{"compound": "MnN (manganese mononitride)", "space_group": "Fm-3m, No. 225", "method": "PBEsol", "magnetic moment per atom [μ_B/atom]": 1.39}
{"compound": "Ga2AlN3", "space_group": "P3m1, No. 156", "system": "P3m1 order with 33% unlike pairs", "method": "PW91", "remark": "doubtful: it includes the strain energy of another functional's geometry", "formation energy per atom [eV per atom]": -0.71}
{"compound": "ordered Ge0.25Si0.75O2", "space_group": "Immm, No. 71", "method": "PBEsol", "V/N [Å³/atom]": 8.2}
{"compound": "AgAl", "space_group": "P-3m1, No. 164", "method": "rev-vdW-DF2", "near-Fermi-level density of states (DOS, window half-width ≈ 0.2 eV) [states/eV per atom]": 0.315}
{"compound": "ZnPbSn2O6", "space_group": "Cm", "method": "MACE-MPA-0+D3(BJ) (machine-learned potential)", "G_H [GPa]": 25.20, "isotropic Young's modulus in the Voigt–Reuss–Hill (VRH) scheme [GPa]": 65.36, "Poisson's ratio (Voigt–Reuss–Hill average)": 0.297, "longitudinal sound velocity v_l (polycrystalline) [km s⁻¹]": 3.716, "isotropic aggregate V_S [km s⁻¹]": 1.998, "Debye temperature from elastic constants [K]": 263.9}
{"compound": "MgLaLuGe2", "space_group": "Cmmm, No. 65", "method": "r2SCAN", "remark": "doubtful: it includes the strain energy of another functional's geometry", "formation energy per atom [eV per atom]": -0.80}
{"compound": "ordered SnS0.5Se0.5", "system": "2D sheet", "method": "HSE06", "calculated E_g [eV]": 1.36}
{"compound": "In2GaTe2Se", "space_group": "Immm", "system": "+3% uniaxial strain along [010], other dimensions held", "method": "PBEsol", "near-Fermi-level density of states (DOS, window half-width ≈ 0.2 eV) [states/eV per atom]": 0.358, "energy difference ΔE with respect to the unstrained lattice [meV per atom]": 5.849, "uniaxial normal stress (compression negative) [GPa]": 2.185}
{"compound": "HgGaTe2", "space_group": "R-3m, No. 166", "method": "PBEsol", "formation energy per atom [eV per atom]": -0.17}
{"compound": "NiHfO3", "space_group": "R-3", "method": "AM05", "remark": "doubtful: it includes the strain energy of another functional's geometry", "formation energy per atom [eV per atom]": -2.14}
{"compound": "SiGe", "space_group": "P21/m", "experimental value": "Si0.5Ge0.5 (diamond-type random alloy, Fd-3m): highest zone-centre phonon 490 cm⁻¹ (film, 300 K, Raman scattering)", "method": "r2SCAN", "remark": "without LO-TO splitting", "top zone-centre optical mode [1/cm]": 493}
{"compound": "In2AlAsSb2", "space_group": "P3m1", "system": "at 6 GPa", "method": "PBEsol", "V/N [Å³/atom]": 27.8}
{"compound": "NaH (sodium hydride)", "space_group": "Fm-3m, No. 225", "system": "+1.2% uniaxial strain along [001]", "method": "PBEsol", "static dielectric constant": 9.6}
{"compound": "CdS", "space_group": "F-43m", "system": "on the lattice of CdSe", "experimental value": "unstrained CdS (P63mc): bulk modulus 62 GPa", "method": "PBE", "bulk modulus K [GPa]": 27}
{"compound": "In2AlP2Sb", "space_group": "I-4m2, No. 119", "method": "r2SCAN", "V/N [Å³/atom]": 26.5}
{"compound": "GeSb2SeTe3", "system": "sheet, +1.5% biaxial strain in its plane", "method": "r2SCAN", "remark": "doubtful", "electron affinity [eV]": 4.96}
{"compound": "RbV2O5", "space_group": "Pmmn", "method": "r2SCAN", "calculated E_g [eV]": 0.54}
{"compound": "LuMn4B3O10", "space_group": "Cm, No. 8", "method": "PBE+U", "cell parameter a [angstrom]": 7.776, "b-axis length [angstrom]": 15.58, "cell parameter along the c axis [angstrom]": 3.351, "lattice parameter β (conventional cell) [deg]": 100.2}
{"compound": "Sr2Ag5Zn5", "space_group": "P6mm, No. 183", "system": "+1.5% biaxial strain in the (0001) plane", "method": "RPBE", "remark": "doubtful", "near-Fermi-level density of states (DOS, window half-width ≈ 0.4 eV) [states/eV per atom]": 0.465}
{"compound": "Pb2Hf2N3F3", "space_group": "Pmmm", "method": "AM05", "V/N [Å³/atom]": 14.5}
{"compound": "Bi2Te3", "space_group": "R-3m", "system": "+2.4% biaxial strain in the (0001) plane", "experimental value": "unstrained Bi2Te3 (R-3m): smallest direct gap 0.18 eV", "method": "HSE06@PBE", "calculated direct gap E_g,dir [eV]": 0.399}
{"compound": "NbWSi4", "space_group": "F222", "method": "PBEsol", "V/N [Å³/atom]": 13.9}
{"compound": "Co2RuPtCu4", "space_group": "P4mm, No. 99", "method": "SevenNet-0 (machine-learned potential)", "G_H [GPa]": 39.57, "isotropic Young's modulus in the Voigt–Reuss–Hill (VRH) scheme [GPa]": 110.1, "elastic stiffness coefficient c11 [GPa]": 264.3, "elastic stiffness coefficient c12 [GPa]": 121.4, "elastic stiffness coefficient c13 [GPa]": 144.8, "elastic stiffness coefficient c33 [GPa]": 182.7}
{"compound": "TiTaO4", "space_group": "P-4m2, No. 115", "method": "PBE", "cell parameter a [angstrom]": 3.492, "cell parameter along the c axis [angstrom]": 5.179, "crystal density [g/cc]": 7.697, "mean NN distance [angstrom]": 1.982}
{"compound": "CsO3Cl", "space_group": "Pnma, No. 62", "system": "+1.2% biaxial strain in the (001) plane", "method": "r2SCAN", "calculated direct gap E_g,dir [eV]": 6.149}
{"compound": "Rh2Sn", "space_group": "Pnma, No. 62", "system": "+2% uniaxial strain along [010]", "experimental value": "unstrained Rh2Sn (Pnma): volume 15.94 Å³/atom (diffraction)", "method": "PBE", "V/N [Å³/atom]": 16.2}
{"compound": "CdZnSnO4", "space_group": "Pmma, No. 51", "method": "SevenNet-l3i5 (machine-learned potential)", "formation energy per atom [eV per atom]": -1.42}
{"compound": "WHfSi2", "space_group": "P-6m2, No. 187", "system": "on the lattice of WTiSi2", "method": "MACE-MPA-0 (machine-learned potential)", "lowest Γ-point phonon frequency excluding acoustic modes (imaginary reported as negative) [1/cm]": 86.73}
{"compound": "AgCuAs2S2", "space_group": "Pmn2_1, No. 31", "system": "-1% biaxial strain in the (010) plane", "method": "PBE+D3(BJ)", "calculated E_g [eV]": 0.00}
{"compound": "ordered Sc0.5In0.25Al0.25N", "space_group": "Cm, No. 8", "system": "at 2.5 GPa", "method": "PBE", "longest N bond length in the first coordination shell [angstrom]": 2.352, "dilatation ΔV/V [%]": -1.255}
{"compound": "CsSrCl3", "space_group": "Cm", "system": "+1.5% uniaxial strain along [100], other dimensions held", "method": "PET-OMAD-S+D3(BJ) (machine-learned potential)", "remark": "doubtful", "energy difference ΔE with respect to the unstrained lattice [meV per atom]": 1.036, "uniaxial normal stress (compression negative) [GPa]": 0.565}
{"compound": "ordered Sn0.5Ge0.5O", "space_group": "Cmc2_1, No. 36", "method": "SCAN", "hole conductivity effective mass (directional harmonic mean) [mₑ]": 0.959}